DFT results

Calculations on the (010) PtNi₂ surface (P2₁/m, monoclinic) (thickness t = 6.7 Å) with DFT-PBEsol yield a surface energy of 2.8 J/m2.
With SevenNet-l3i5 (machine-learned potential), we obtain for HfZrO₄ (P2₁, monoclinic) a volume of 12 Å³/atom.
With DFT-PBEsol, we obtain for Ga substituting for Zn in CuZnO2 (P3m1) (25% Ga) a density of states within about 0.4 eV of the Fermi level of 0.577 states/eV per atom.
With DFT (LDA), we obtain for the (001) baddeleyite-type TaNO surface (thickness t = 7.6 Å) a mean distance to the nearest neighbour of 1.948 Å, a distance between the film's outermost nuclei of 7.242 Å and a shortest distance between two atoms of 1.902 Å.
Calculations on the neutral V_Ni defect (site 2 of 8) in Ni₈GeSi₃ (Pm, monoclinic) (supercell size: 24 atoms) with DFT-r2SCAN yield a density of states within about 0.4 eV of the Fermi level of 0.406 states/eV per atom.
With DFT-r2SCAN, we obtain for the (112̄0) ilmenite NaSbO₃ surface (thickness t = 10.7 Å) a surface energy of 1.2 J/m2.
With DFT-PBE, we obtain for the (010) MgCu₂O₃ surface (Pmmn, orthorhombic) (thickness t = 19.0 Å) a net magnetic moment of 0.1 μB/atom.
With DFT-PBE, we obtain for Ga substituting for Mg in chalcopyrite MgSnAs2 (I-42d) (25% Ga) a lattice constant a of 6.139 Å, a lattice constant c of 12.12 Å, a mean distance from the doped site to its 4 nearest neighbours of 2.527 Å and a change in volume per atom of -0.097 %.
Calculations on the P_Si defect in diamond cubic Si (Fd3̄m, cubic) (1 of 54 replaced) with DFT-PBEsol yield a substitution energy of 0.1 eV.
Calculations on the (112̄0) In₂Ga₃As₅ surface (R3m, rhombohedral) (thickness t = 4.1 Å) with DFT-PBEsol yield a calculated band gap of 1.5 eV. As measured, Ga0.6In0.4As (alloy, F-43m) has a band gap of 0.9 eV (polycrystal, direct, n-type, extrapolated to 0 K, optical absorption).
Calculations on the neutral V_Sb defect (next to 3 Al and 1 In) in In₄Al₂P₃Sb₃ (P3m1, trigonal) (supercell size: 36 atoms) with WC (remark: doubtful: the moment doesn't fit the electron count, so bands are partly filled on this k-mesh) yield a net spin moment of the cell of 0.546 μB and a largest spin moment on one atom of 0.029 μB.
Calculations on a two-dimensional crystal of Sn₂SSe (P2₁/m, monoclinic) (number of layers: 1) with DFT (LDA) yield an electron affinity of 3.8 eV.
Calculations on the (110) surface of HfSiO4 (I41/amd) (11.7 Å film) with DFT-r2SCAN yield an electron affinity of 3.2 eV.
Calculations on cubic GeTe (Fm-3m) with PET-MAD-S 1.6 (machine-learned potential) yield a volume of 27 Å³/atom. In experiments on it, the volume is 27.27 Å³/atom (diffraction).
With HSE06@PBE, we obtain for the (010) surface of InGaPAs (Cm) (4.1 Å film) an ionization energy of 5.7 eV.
With MACE-MPA-0 (machine-learned potential), we obtain for the (110) CoPtAgAl surface (F4̄3m, cubic) (thickness t = 6.4 Å) a surface energy of 1.2 J/m2.